Task: estimate the HISS result for a neutral Cr vacancy defect (Vac_Cr) (4-fold site) in KCr3O8 (#2) (36-atom simulation cell).
Answer: calculated largest eigenvalue gap in the neighborhood of the Fermi level 1.770 eV, calculated energy separation between the highest filled and lowest empty states 1.770 eV, total spin magnetic moment of the cell 5 Bohr magnetons and highest spin magnetic moment among all atomic sites 2.562 Bohr magnetons

Task: estimate the DD-RSH-CAM result for a neutral Ti vacancy defect (Vac_Ti) (site 2 of 2) in HfTi2O6 (#8) (36-atom simulation cell) (remark: doubtful).
Answer: calculated largest eigenvalue gap in the neighborhood of the Fermi level 3.128 eV

Q: What does SCAN+rVV10 give for neutral interstitial C (C_i) in AuAg5Te8 (#82) (28-atom simulation cell)?
A: The calculated largest eigenvalue gap in the neighborhood of the Fermi level is 0.301 eV and the calculated energy separation between the highest filled and lowest empty states is 0.301 eV.

Task: estimate the MS1 result for Ta substituting for Pt (site 1 of 3) in PtS (P42/m) (1 in 16).
Answer: calculated largest eigenvalue gap in the neighborhood of the Fermi level 0.205 eV and calculated energy separation between the highest filled and lowest empty states 0.000 eV
Experimentally, undoped PtS (tetragonal, B17, P42/mmc) has an optical gap of 0.8 eV (polycrystal).

Task: estimate the RS-DDH result for LiYB4H16 (#111).
Answer: calculated largest eigenvalue gap in the neighborhood of the Fermi level 8.584 eV and calculated energy separation between the highest filled and lowest empty states 8.584 eV

Q: What does M05-2X give for UMnO4 (Imma) (remark: doubtful)?
A: The calculated largest eigenvalue gap in the neighborhood of the Fermi level is 4.983 eV.

Q: What does GW (G0W0 from r2SCAN) give for As substituting for Se (As_Se) in zinc gallium selenide (#111) (1 in every 16 substituted)?
A: The calculated largest eigenvalue gap in the neighborhood of the Fermi level is 1.111 eV and the calculated energy separation between the highest filled and lowest empty states is 1.111 eV.
Experimentally, undoped ZnGa2Se4 (defective stannite, I-42m) has a band gap of 2.32 eV (single crystal, 298 K, optical absorption).

Task: estimate the GW (G0W0 from r2SCAN) result for a neutral In vacancy defect (Vac_In) (site 3 of 3) in Y3In3Ga2N8 (#6) (32-atom simulation cell).
Answer: calculated largest eigenvalue gap in the neighborhood of the Fermi level 1.012 eV and calculated energy separation between the highest filled and lowest empty states 1.012 eV

Task: estimate the hybrid DFT (HSE06) result for In2GaAlN4 (#82).
Answer: calculated largest eigenvalue gap in the neighborhood of the Fermi level 2.079 eV and calculated energy separation between the highest filled and lowest empty states 2.079 eV

Task: estimate the revPBE0 result for a neutral O interstitial in Na3POS3 (Cmc21) (32-atom cell).
Answer: calculated largest eigenvalue gap in the neighborhood of the Fermi level 5.007 eV and calculated energy separation between the highest filled and lowest empty states 5.007 eV

Q: What does hybrid DFT (HSE06) give for Ba2PdSe (#166)?
A: The calculated largest eigenvalue gap in the neighborhood of the Fermi level is 1.107 eV and the calculated energy separation between the highest filled and lowest empty states is 1.107 eV.

Task: estimate the hybrid DFT (HSE06) result for Li2AgInCl6 (#146).
Answer: calculated largest eigenvalue gap in the neighborhood of the Fermi level 3.852 eV and calculated energy separation between the highest filled and lowest empty states 3.852 eV